DFT results

According to PBEsol, Bi replacing S in ordered Li<sub>2</sub>S<sub>0.5</sub>Se<sub>0.5</sub> (R-3m) (1/4 substitution) (remark: doubtful) has a total spin moment m<sub>s</sub> of the cell of 0.926 μ_B and a maximum local spin moment of 0.210 μ_B.
According to r2SCAN, Mg<sub>3</sub>Zn<sub>3</sub>SSe<sub>5</sub>(010) (Cm) (18.5-Å-thick slab) (remark: doubtful: it includes the strain energy of another functional's geometry) has an E<sub>surf</sub> of 0.45 J/m².
At the PBEsol level, AuCu3Sn4 (P2/m) shows a N(E) within ~0.4 eV of E<sub>F</sub> of 0.365 states/eV per atom.
At the LAK level, the (0001) surface of α-quartz SiO2 (P3121) (12.7 Å film) shows a VBM depth below vacuum of 8.76 eV. In the lab, SiO2 (amorphous) shows an ionisation energy of 9.4 eV.
At the PBE level, AgCuCl<sub>2</sub>(11-20) (P3m1) (5.9-Å-thick slab) shows a calculated minimum direct band gap of 1.561 eV.
At the PBE level, a neutral vacancy on the Ga sublattice (next to 2 As and 2 P) in ordered Ga<sub>0.4</sub>Al<sub>0.6</sub>P<sub>0.6</sub>As<sub>0.4</sub> (Cm) (supercell of 30 atoms) (remark: doubtful: the moment doesn't fit the electron count, so bands are partly filled on this k-mesh) shows a calculated max. energy gap near E<sub>F</sub> of 1.162 eV and a calculated HOMO-LUMO gap of 0.000 eV.
At the AM05 level, Pb<sub>3</sub>SeTe<sub>2</sub>(110) (I4/mmm) (9.5-Å-thick slab) shows a VBM depth below vacuum of 4.42 eV.
At the r2SCANh level, BaTiSi3O9 (P-6c2) shows a calculated max. energy gap near E<sub>F</sub> of 4.599 eV and a calculated HOMO-LUMO gap of 4.599 eV.
According to PBEsol+D3, Zn<sub>3</sub>SeTe<sub>2</sub> (P3m1) has an elastic stiffness c13 of 35.12 GPa, an elastic stiffness c33 of 94.53 GPa, an elastic stiffness c44 of 18.19 GPa, a Poisson's ratio (Voigt–Reuss–Hill average) of 0.329, a longitudinal sound speed in the polycrystalline material of 3.851 km s⁻¹ and a transverse elastic wave velocity in the polycrystal of 1.944 km s⁻¹.
At the PBE level, the (11-20) surface of Ga2CS (R3m) (8.8 Å film) shows a calculated energy band gap of 0.70 eV.
According to rev-vdW-DF2, ordered Ba<sub>0.2</sub>Sr<sub>0.8</sub>(10-11) (R-3m) (10.9-Å-thick slab) has an E<sub>surf</sub> of 0.44 J/m².
According to LDA, ordered BiSb<sub>3</sub>Se<sub>2.5</sub>S<sub>0.5</sub>Te<sub>3</sub> (Pm) has an energy relative to the composition-weighted average of BiSb<sub>3</sub>Se<sub>3</sub>Te<sub>3</sub> and BiSb<sub>3</sub>S<sub>3</sub>Te<sub>3</sub> in their R3m forms of 3.218 meV atom⁻¹.
At the RPBE level, cubic BSb(110) (3.7-Å-thick slab) shows a CBM depth below vacuum of 3.80 eV.
At the vdW-DF-cx level, C(10-11) (R-3) (hydrogen-terminated film, 13.4 Å thick) shows a CBM depth below vacuum of 1.54 eV.
According to PBEsol, the (010) surface of HfSnO4 (P21/m) (5.2 Å film) has a CBM depth below vacuum of 4.64 eV.
According to revPBE, Zr<sub>6</sub>NiTe<sub>2</sub> (P-62m) has a N(E) within ~0.4 eV of E<sub>F</sub> of 0.731 states/eV per atom.
According to PET-MAD-S 1.6 (machine-learned potential), PtPdSi<sub>2</sub> (Pmc2<sub>1</sub>) has a bulk modulus of 160 GPa.
At the PBEsol level, Co<sub>2</sub>Al<sub>3</sub>(100) (C2/m) (3.7-Å-thick slab) shows an average nearest-neighbor distance of 2.356 Å, a slab thickness between the outermost nuclei of 2.611 Å and a shortest interatomic contact of 2.354 Å.
At the optB88-vdW level, a neutral Se vacancy (site 2 of 4) in WMo3S4Se4 (Cm) (24-atom cell, from the pure elements) (remark: doubtful: it includes the strain energy of another functional's geometry) shows a defect formation enthalpy ΔH<sub>f</sub> of 2.65 eV.
According to MACE-MPA-0 (machine-learned potential), 2H-TaS<sub>2</sub> (P6<sub>3</sub>/mmc) (remark: doubtful: it includes the strain energy of another functional's geometry) has a ΔE<sub>f</sub> of -1.04 eV atom⁻¹. As measured, it has a formation enthalpy of -354 kJ/mol (powder, Kubaschewski's thermochemical tables).
At the PET-OMat-S+D3(BJ) (machine-learned potential) level, Pd<sub>3</sub>P<sub>2</sub>S<sub>8</sub> (P-3m1) shows an atomic volume of 21.6 Å³ per atom. As measured, it has a volume of 22.54 Å³/atom (diffraction).
At the vdW-DF-C09 level, CoNiSi<sub>4</sub>(11-20) (R-3m) (3.8-Å-thick slab) shows a calculated energy band gap of 0.00 eV.
According to optB88-vdW, a neutral vacancy on the B sublattice in a sheet of BN (+1.6% in-plane biaxial strain, 32-atom supercell, N-rich conditions) (remark: doubtful: it includes the strain energy of another functional's geometry) has a defect formation enthalpy ΔH<sub>f</sub> of 7.13 eV.
At the r2SCAN level, a neutral Al vacancy (next to 6 Al, 1 Cu and 4 Ni) in PtNi2Cu2Al5 (P3m1) (30-atom cell, from the pure elements) (remark: doubtful: it includes the strain energy of another functional's geometry) shows a defect formation enthalpy ΔH<sub>f</sub> of 2.68 eV.